With vdW-DF2, we obtain for NaLuS₂ (space group #166) a theoretical smallest direct gap of 3.252 eV.
With LC-ωPBE, we obtain for In₂Al₂AsSb₃ (space group #156) a theoretical smallest direct gap of 4.753 eV.
Calculations on HfSn2S6 (space group R-3) with RS-DDH yield a theoretical smallest direct gap of 1.980 eV.
Calculations on Sr₂BiI (space group #166) with GGA-PBEsol yield a theoretical smallest direct gap of 0.948 eV.
Calculations on CsLiZnS2 (space group I-4m2) with HSE06 hybrid DFT yield a theoretical smallest direct gap of 3.774 eV.
With GW (G₀W₀@HSE06), we obtain for TlInCd2F4Cl2 (space group I4mm) a theoretical smallest direct gap of 4.879 eV.
With HSE06 hybrid DFT, we obtain for InAl₅AsSb₅ (space group #156) a theoretical smallest direct gap of 1.158 eV.
Calculations on Rb₂SeF₆ (space group #225) with HSEsol yield a theoretical smallest direct gap of 5.765 eV.
With HSE06 hybrid DFT, we obtain for In2GaAl2N5 (space group Imm2) a theoretical smallest direct gap of 2.305 eV.
With DFT-LDA, we obtain for Pb₂TeBr₂ (space group #166) a theoretical smallest direct gap of 1.487 eV.
With vdW-DF-C09, we obtain for In₂BAl₂N₅ (space group #160) a theoretical smallest direct gap of 0.878 eV.
Calculations on Zn₃BiClI₂ (space group #6) with HSE06 hybrid DFT yield a theoretical smallest direct gap of 0.805 eV and a hole mass (harmonic mean over directions) of 0.174 m_e.
Calculations on BaPbBO₃Br (space group #143) (-2.4% biaxial strain in the (0001) plane) with r2SCAN meta-GGA yield a theoretical smallest direct gap of 4.467 eV.
Calculations on ZnCdSe₂ (space group #8) (at 1 GPa) with HSE06 hybrid DFT yield a theoretical smallest direct gap of 1.840 eV. Experiment gives ZnCdSe2 (alloy, F-43m) at ambient pressure a band gap of 2.1 eV (experimental value quoted from Adachi's 2009 compilation).
With HSE12s, we obtain for CdZn4S3Te2 (space group R3m) (at 4 GPa) a theoretical smallest direct gap of 1.401 eV.
Calculations on KPtO₆I (space group #149) with GW (G₀W₀@PBEsol) yield a theoretical smallest direct gap of 4.061 eV.
With evGW0@PBEsol, we obtain for LaYCN₂O₂ (space group #156) (at 20 GPa) a theoretical smallest direct gap of 5.658 eV.
Calculations on Al₃In₃P₄As₂ (space group #156) with WC yield a theoretical smallest direct gap of 0.785 eV.
Calculations on C₂INO (space group #2) (at 8 GPa) with r2SCAN+D3(BJ) yield a theoretical smallest direct gap of 0.944 eV.
With HSE06+D3, we obtain for PCl3 (space group P63) a theoretical smallest direct gap of 5.497 eV.
With HSE06 hybrid DFT, we obtain for Mg2ZnN2 (space group I4/mmm) (at 8 GPa) a theoretical smallest direct gap of 1.266 eV.
With HSE06 hybrid DFT, we obtain for CuBi₂VO₆ (space group #12) (remark: doubtful: a missing or small moment may come from starting with too little spin, or none) a theoretical smallest direct gap of 0.976 eV.
With TPSSh, we obtain for PbZnSeTe (space group #9) (on the lattice of CdZnSeTe) a theoretical smallest direct gap of 1.412 eV.
Calculations on Ca₂LaNbO₆ (space group #146) with GGA-PBEsol yield a theoretical smallest direct gap of 3.855 eV.
With SG4, we obtain for Zn₂Cd₂Se₃Te (space group #6) a theoretical smallest direct gap of 0.166 eV.
With GGA-PBEsol, we obtain for K₂BaTa₂O₇ (space group #139) (on the lattice of K2SrTa2O7) a theoretical smallest direct gap of 2.429 eV.
With GGA-PBEsol, we obtain for OsGe (space group #198) a theoretical smallest direct gap of 0.401 eV.
Calculations on ZnSiO₃ (space group #38) with PBE0+SOC yield a theoretical smallest direct gap of 5.618 eV, a shear modulus (Hill average) of 47.57 GPa, a Young's modulus (Hill average) of 124.9 GPa, a Poisson's ratio (Hill average) of 0.313, a longitudinal speed of sound in a polycrystal of 6.972 km/s and a transverse speed of sound in a polycrystal of 3.636 km/s.
With mBEEF, we obtain for MgSnO₃ (space group #63) a theoretical smallest direct gap of 2.797 eV.
With DFT-LDA, we obtain for ScAlN₂ (space group #115) a theoretical smallest direct gap of 2.789 eV.
With HSE06 hybrid DFT, we obtain for ZnTe (space group I4/m) a theoretical smallest direct gap of 2.113 eV. As measured, ZnTe (F-43m) has a band gap of 2.26 eV (298 K).
Calculations on GeSi7 (space group P-4m2) (-4.5% uniaxial strain along [001], other dimensions held) with HSEsol yield a theoretical smallest direct gap of 0.609 eV.